Calculated properties

## Cs2BaCd2Se4 (space group C2/m), under uniaxial strain of +3.6% in the [100] direction, other dimensions fixed
DD-RSH-CAM results
theoretical direct band gap: 3.105 eV

## LiCdPTe4 (space group I-4), -1.6% axial strain in the [110] direction
HSE06 hybrid DFT results
theoretical direct band gap: 1.865 eV
E_strain: 0.441 meV/atom
tension-positive uniaxial stress: -0.261 GPa

## Li2CdI4 (space group P-42m), +1.2% isotropic strain within the (001) plane
GGA-PBEsol results
theoretical direct band gap: 2.477 eV

## Sn2PtS3Se3 (space group Cm), +1% isotropic strain within the (001) plane
r2SCAN meta-GGA results
theoretical direct band gap: 1.427 eV

## orthorhombic BaSi2, +0.8% isotropic strain within the (010) plane
evGW@r2SCAN results
theoretical direct band gap: 1.692 eV
experiment: BaSi2 (Pnma): smallest direct gap 1.39 eV (film, 500 nm, 295 K, direct absorption edge from photocurrent spectrum)

## BaHgS2 (space group R-3m)
evGW0@r2SCAN results
theoretical direct band gap: 5.099 eV

## Cs2ZnSiTe4 (space group I-42m)
HSE06 hybrid DFT results
theoretical direct band gap: 2.396 eV

## ordered Cd0.25Zn0.75O (space group R3m), at 3 GPa
mBJ results
theoretical direct band gap: 1.737 eV
experiment: Cd0.25Zn0.75O (alloy, P63mc): band gap 2.46 eV (film, near-band-edge luminescence)

## ordered Sc0.25Al0.75N (space group Amm2)
HSE06 hybrid DFT results
theoretical direct band gap: 4.399 eV

## ordered In0.4Al0.6As (space group I-4m2), at 1 GPa
r2SCANh results
theoretical direct band gap: 2.006 eV

## Mo3S3SeTe2 (space group Cm)
HISS results
theoretical direct band gap: 1.352 eV

## Pb3HgSe2Te2 (space group R-3m)
rev-vdW-DF2 results
theoretical direct band gap: 0.605 eV

## w-BN (space group P63mc), -1.5% axial strain in the [11-20] direction
DD-r2SCANH results
theoretical direct band gap: 10.81 eV
experiment: BN (hexagonal layered, P63/mmc): smallest direct gap 6.36 eV (film, 300 K, photocurrent excitation spectroscopy)

## half-Heusler TiCoSb, -2% axial strain in the [110] direction
sX-LDA results
theoretical direct band gap: 1.831 eV

## zinc-blende BeSe (space group F-43m), -1.6% biaxial strain in the (110) plane
DD-RSH-CAM results
theoretical direct band gap: 5.843 eV
experiment: unstrained BeSe (zincblende, F-43m): smallest direct gap 5.5 eV (direct gap at zone centre)

## MgCd3SeTe3 (space group P3m1), under uniaxial strain of +1.5% in the [11-20] direction, other dimensions fixed
HSEsol results
theoretical direct band gap: 1.319 eV
E_strain: 1.467 meV/atom
tension-positive uniaxial stress: 0.958 GPa